DFT results

formula  space group  case  method  volume per atom [Å3/atom]  experiment
TaNbAs₂P₂  Cm, #8  +1% uniaxial strain along [001]  PBEsol  16.7  -
Na₆PbO₅  I4mm, #107  -  PBE  14.4  volume = 13.72 Å³/atom (diffraction)